Calculated properties

DFT-LDA predicts that cubic CuZn3Te4 (space group P-43m) (under biaxial strain of -2% in the (110) plane) has a calculated band gap of 0.00 eV.

DFT-LDA gives Cu2Ag (space group Fd-3m) a bulk modulus K of 160 GPa.

r2SCAN meta-GGA predicts that zinc-blende SiGe (space group F-43m) (at 1.5 GPa) has a volume per atom of 20.9 Å^3/atom.

HSE06 hybrid DFT predicts that InCdGaF6 (space group P312) (+1.2% biaxial strain in the (0001) plane) has a calculated minimum direct band gap of 3.887 eV.

optPBE-vdW predicts that monoclinic LaSe2Cl2 (space group C2/m) has a volume per atom of 31.1 Å^3/atom.

HSE06 hybrid DFT predicts that RhCuAl4 (space group R-3m) has an electronic DOS in a window of about ±0.2 eV centered on the Fermi energy of 0.316 states/eV per atom.

SevenNet-l3i5 (machine-learned potential) predicts that cubic WO3 (+3.6% biaxial strain parallel to (111), zero out-of-plane strain) has an E_strain of 52.24 meV per atom and a half-trace of the in-plane stress tensor (compression negative) of 15.07 GPa.

PET-MAD-S 1.6 (machine-learned potential) predicts that tetragonal Mg2Zr2Au2AgZn (space group P-4m2) has a volume per atom of 18.5 Å^3/atom.

PET-OMat-S (machine-learned potential) predicts that orthorhombic MgScCo2Ni2 (space group Imm2) has a heat of formation of -0.30 eV/atom.

MS-PBEl predicts that α-Cs3Sb2Cl9 (space group P-3m1) (on the lattice of Cs3As2Cl9) has a calculated band gap of 2.46 eV. As measured, unstrained Cs3Sb2Cl9 (P-3m1) has an optical gap of 2.96 eV (powder, absorption edge).

Stillinger-Weber (force field) gives monoclinic CdZn2HgSeTe3 (space group Cm) (under biaxial strain of +1% in the (001) plane) a lowest zone-center optical phonon frequency (negative if imaginary) of 66.10 cm⁻¹.

MACE-MPA-0 (machine-learned potential) predicts that tetragonal LaPdGe2Si (space group I4mm) has an elastic stiffness c44 of 48.54 GPa, a polycrystalline Poisson's ratio ν (Hill average) of 0.316, a polycrystalline longitudinal sound velocity of 4.511 km s⁻¹, a transverse elastic wave velocity in the polycrystal of 2.340 km s⁻¹ and a Debye temperature Θ_D from the average sound velocity of 287.4 K.

DFT (PBEsol) predicts that trigonal AgIn2GaF6 (space group P-3m1) has a lowest zone-center optical phonon frequency (negative if imaginary) of 24.44 cm⁻¹, a mean clamped-ion dielectric constant of 3.322, a long-wavelength refractive index n_∞ averaged over polarisation directions of 1.823 and a n_e − n_o of -0.107.

DFT (PBEsol) gives Mg8Cu2AlZn (space group P422) a heat of formation of -0.06 eV/atom.

DFT-LDA gives full-Heusler Ba2AuSb (+4.5% biaxial strain parallel to (001), zero out-of-plane strain) a calculated band gap of 0.42 eV.

DD-r²SCANH predicts that rutile-type ZrO2 has a calculated band gap of 5.83 eV. In experiments on ZrO2 (monoclinic, P21/c), the band gap is 5.83 eV (direct).

HSE06 hybrid DFT gives rhombohedral KIn2Cu3P2 (space group R-3m) a heat of formation of -0.09 eV/atom.

optB88-vdW predicts that trigonal Ga2H2IBr3 (space group P3m1) has a volume per atom of 21.2 Å^3/atom.

HSE06 hybrid DFT gives CdHg4Se3Te2 (space group Imm2) (+0.8% biaxial strain in the (001) plane) an E_strain of 0.538 meV per atom and a half-trace of the in-plane stress tensor (compression negative) of 0.354 GPa.

optB88-vdW predicts that trigonal Sn3S2Se4 (space group P-3m1) has a heat of formation of -0.39 eV/atom.

HSE06+D3(BJ) gives triclinic In6Te3SeS2 (space group P1) a bulk modulus K of 35 GPa.

r2SCAN meta-GGA predicts that monoclinic CuCdAlS3 (space group Cm) has a unit cell dimension a of 12.82 Å, a b of 3.834 Å, a unit cell dimension c of 5.531 Å, a density ρ of 4.045 g/cc, a mean distance to the closest neighbouring atom of 2.300 Å and a β (conventional cell) of 115.4 °.

AK13 gives HfPd2O6 (space group P-31m) a mean clamped-ion dielectric constant of 8.386 and a long-wavelength refractive index n_∞ averaged over polarisation directions of 2.896.

SevenNet-0 (machine-learned potential) gives Sr2HfZrO6 (space group Cm) a volume per atom of 15.7 Å^3/atom.

r2SCAN meta-GGA gives hexagonal Hf2SiC (space group P63/mmc) an electronic DOS in a window of about ±0.2 eV centered on the Fermi energy of 0.320 states/eV per atom.

r2SCAN meta-GGA gives AgGaTe2 (space group P1) a Γ-point frequency of the computational cell's topmost phonon branch of 241.8 cm⁻¹.

HSE06 hybrid DFT predicts that tetragonal MgLi2SnTe4 (space group I-4) (under an applied pressure of 3 GPa) (remark: without LO-TO splitting) has a highest Γ-point phonon frequency of 381 cm⁻¹.

DFT-LDA gives 1T-TiS2 (space group P-3m1) (applied [11-20]–[1-100] shear of +3.38%) (remark: without LO-TO splitting) a highest Γ-point phonon frequency of 388 cm⁻¹.

DFT (PBEsol) gives monoclinic Cd6Te4SSe (space group Cm) a volume per atom of 31.3 Å^3/atom.

HSE12s gives orthorhombic Ga3In2N4Sb (space group Imm2) a volume per atom of 16.8 Å^3/atom.

DSH predicts that BaCaAsBr (space group R-3m) (on the lattice of BaCaSbBr) has a calculated minimum direct band gap of 3.116 eV.

HSE06 hybrid DFT gives orthorhombic TiGa (space group Amm2) a heat of formation of -0.44 eV/atom.